First-principles data

Within r2SCAN, Al3In3Ga2P2As6 (Pm) (remark: doubtful: it includes the strain energy of another functional's geometry) is found to have a formation energy from the elements of -0.49 eV per atom.
Within r2SCAN, Mn2SbAs (P-6m2) (remark: doubtful: it includes the strain energy of another functional's geometry) is found to have a ΔE_mix vs. P63/mmc MnSb and P63/mmc MnAs of 45.35 meV per atom.
Within TPSS, Te substituting for Se in TiSnS3Se (P3m1) (1 in 4) is found to have a calculated E_LUMO − E_HOMO of 0.000 eV.
Within PBE, Cu incorporated on the Zn sublattice (Cu_Zn) (site 2 of 6) in MgZn3O4 (Pm) (on 1 of 12 sublattice sites) (remark: doubtful) is found to have a calculated width of the largest electronic gap close to EF of 0.755 eV. Experiment gives MgZn3O4 (alloy, P63mc) a band gap of 3.83 eV (film, optical absorption).
Within PET-MAD-S 1.6 (machine-learned potential), neutral antisite Si on the Pt sublattice (Si_Pt) in PtPdSi2 (Pmn2_1) (biaxially strained by +1.6% in the (001) plane (ordered-cell indices), supercell of 32 atoms, chemical potentials of the pure elements) is found to have an E_form of 3.01 eV.
The (11-20) surface of ZrNbCN (R3m) (6.4 Å film) was studied in r2SCAN (remark: doubtful: it includes the strain energy of another functional's geometry), where its E_surf equals 2.97 J m-2.
InGa3PAs2Sb (Pm) was studied in PBE, where its volume equals 26.6 Å^3/atom.
Within PBE, neutral antisite Al on the Ni sublattice (Al_Ni) (14-fold site) in IrCo2Ni3Al6 (I4/mmm) (periodic cell with 24 atoms) (remark: doubtful) is found to have a total spin moment per cell of 1.776 μ_B and a maximum site-projected spin moment of 0.407 μ_B.
the Co2NiSi6 (100) surface (I4/mmm) (5.6 Å thin film) was studied in PBEsol, where its work function Φ equals 4.96 eV.
Within r2SCAN, the TiTaC (11-20) surface (P3m1) (7.6 Å thin film) is found to have a DOS near EF (about ±0.2 eV) of 0.658 states/eV per atom.
Within PBE, the (111) surface of fluorite-type CoSi2 (Fm-3m) (15.3 Å film) is found to have a work function Φ of 5.08 eV. Experiment gives CoSi2 (Fm-3m) a work function of 4.4 eV (approximate mid-value of reported values).
the hexagonal close-packed Cd (10-11) surface (11.9 Å thin film) was studied in LDA, where its calculated band gap equals 0.00 eV. Experimentally, bulk Cd (P63/mmc) has a band gap of 0 eV (a metal, no gap).
Within LDA, a neutral Si vacancy (site 4 of 4) in Ge2Si (P3m1) (36-atom cell) (remark: doubtful) is found to have a total spin moment per cell of 0.243 μ_B and a maximum site-projected spin moment of 0.045 μ_B.
TlSe-type TlInS2 (I4/mcm) was studied in r2SCAN, where its unit cell dimension a equals 7.902 angstrom, its c lattice constant equals 6.699 angstrom, its density equals 6.087 g/cm^3, its mean nearest-neighbour distance equals 2.711 angstrom and its minimum interatomic distance equals 2.499 angstrom.
the HfZr2N3 (10-10) surface (P-3m1) (11.1 Å thin film) was studied in PBEsol, where its E_surf equals 2.79 J m-2.
Within PET-OMAD-S+D3(BJ) (machine-learned potential), Al3InAs2Sb2 (Fmm2) is found to have a VRH shear modulus G of 27.95 GPa, an E_Hill of 72.47 GPa, a maximum phonon frequency at Γ (simulation cell) of 349.5 cm⁻¹ and a ΔE_mix vs. P-4m2 In2AsSb and P-4m2 Al2AsSb of 1.140 meV per atom.
The (100) surface of In2GaPAs2 (Imm2) (4.2 Å film) was studied in PW91, where its calculated direct band gap equals 1.690 eV.
the ZrWTe8 (110) surface (P422) (18.3 Å thin film) was studied in PBE, where its work function Φ equals 3.96 eV.
A freestanding sheet of Y4C4I3Br was studied in PBEsol (remark: doubtful: it includes the strain energy of another functional's geometry), where its mixing enthalpy ΔH_mix with respect to YCBr and YCI in the same 2D structure equals 1.342 meV per atom.
Zr incorporated on the Ti sublattice (Zr_Ti) (site 2 of 2) in WTi3C4 (R-3m) (on 1 of 12 sublattice sites) was studied in r2SCAN, where its substitution energy equals 0.57 eV.
Within PBE, the Ni2Cu2Al3 (001) surface (C2/m) (5.9 Å thin film) is found to have a DOS near EF (about ±0.2 eV) of 0.527 states/eV per atom.
Within r2SCAN, the SnGe4Si (11-20) surface (P3m1) (8.2 Å thick hydrogen-passivated film) is found to have a conduction band minimum below the vacuum level of 3.39 eV.
Pt incorporated on the Ti sublattice (Pt_Ti) in a sheet of TiOBr (x_Pt = 25%) was studied in r2SCAN (remark: doubtful: the average over energy may be far from the value at the Fermi level itself, and can even change the other way), where its DOS near EF (about ±0.4 eV) equals 0.092 states/eV per atom.
Within PBE, the KInTe2 (101) surface (I4/mcm) (8.3 Å thin film) is found to have an ionization potential of 4.42 eV.